We ran rev-vdW-DF2 on ScInH2F2 (R3m, #160) and found that its average volume per atom is 16 Å^3/atom.
When PtInSn (F-43m, #216) (+3.6% axial strain in the [001] direction) is calculated with PET-MAD-S 1.6 (machine-learned potential), the average volume per atom is 22 Å^3/atom.
When NbMoN2 (Pmma) is calculated with PBE, the average volume per atom is 10 Å^3/atom.
We ran PBEsol on MgZr2O5 (Cmcm, #63) and found that its average volume per atom is 13 Å^3/atom.
We ran SevenNet-0 (machine-learned potential) on InNO4 (P3221) (-3% uniaxial strain along [11-20]) and found that its average volume per atom is 11 Å^3/atom.
We ran PET-OMat-S (machine-learned potential) on MnCuB8 (C2/m, #12) (P = 1.5 GPa) and found that its average volume per atom is 8 Å^3/atom.
We ran r2SCAN+D3(BJ) on GeC (P3m1, #156) (biaxially strained by -4.5% in the (0001) plane) and found that its average volume per atom is 11 Å^3/atom.
Measurements on unstrained SiC (R3m) find a volume of 10.35 Å³/atom (diffraction). When 4H-SiC (P63mc) (+0.5% biaxial strain in the (10-10) plane) is calculated with PBEsol, the average volume per atom is 10 Å^3/atom.
As measured, TiZn3 (Pm-3m) has a volume of 15.20 Å³/atom (diffraction). We ran r²SCAN on L12 TiZn3 (Pm-3m, #221) and found that its average volume per atom is 15 Å^3/atom.
We ran MEAM (force field) on FeCo3 (Cmmm, #65) (biaxially strained by +2.4% in the (001) plane) and found that its average volume per atom is 12 Å^3/atom.
When Ni4GeSi3 (P21) (-3% biaxial strain in the (001) plane) is calculated with PBE, the average volume per atom is 12 Å^3/atom.
We ran PBEsol on Al2PAs (P-4m2, #115) and found that its average volume per atom is 22 Å^3/atom.
When MnFe2 (Fmmm) is calculated with SevenNet-0 (machine-learned potential) (remark: doubtful: it relaxed to a cell whose proportions differ from the given one's by over 8%), the average volume per atom is 11 Å^3/atom.
When TiSiO4 (Cmmm, #65) (biaxially strained by -0.8% in the (010) plane) is calculated with rigid-ion Morse (force field), the average volume per atom is 9 Å^3/atom.
Experiment gives unstrained Se (P3121) a volume of 26.10 Å³/atom (diffraction). We ran PET-OMAD-S+D3(BJ) (machine-learned potential) on trigonal Se (P3221, #154) (-4.5% axial strain in the [1-100] direction) and found that its average volume per atom is 22 Å^3/atom.
In the lab, Cu2ZnSnSe4 (I-42m) shows a volume of 22.93 Å³/atom (diffraction). When Cu2ZnSnSe4 (Pmm2, #25) is calculated with PBE, the average volume per atom is 24 Å^3/atom.
In the lab, MnSiO3 (P-1) shows a volume of 11.60 Å³/atom (diffraction). We ran r²SCAN on MnSiO3 (R-3, #148) and found that its average volume per atom is 9 Å^3/atom.
When LiAg7O4 (R-3m, #166) is calculated with r²SCAN, the average volume per atom is 17 Å^3/atom.
When MnZnAl4Te8 (C2, #5) (biaxially strained by -1% in the (001) plane) is calculated with MACE-MPA-0 (machine-learned potential), the average volume per atom is 32 Å^3/atom.
We ran PBEsol on TaW4 (C2/m, #12) (biaxially strained by -1.2% in the (001) plane) and found that its average volume per atom is 16 Å^3/atom.
When SrAl2HfO6 (Imm2) (-1.6% biaxial strain in the (001) plane) is calculated with PBE, the average volume per atom is 10 Å^3/atom.
We ran SevenNet-l3i5 (machine-learned potential) on CdHgSeTe (P3m1) (-2% biaxial strain in the (0001) plane) and found that its average volume per atom is 33 Å^3/atom.
When MoCoSi (F-43m, #216) is calculated with PBEsol, the average volume per atom is 14 Å^3/atom.
When TaNbP2 (P-6m2, #187) is calculated with PBEsol, the average volume per atom is 16 Å^3/atom.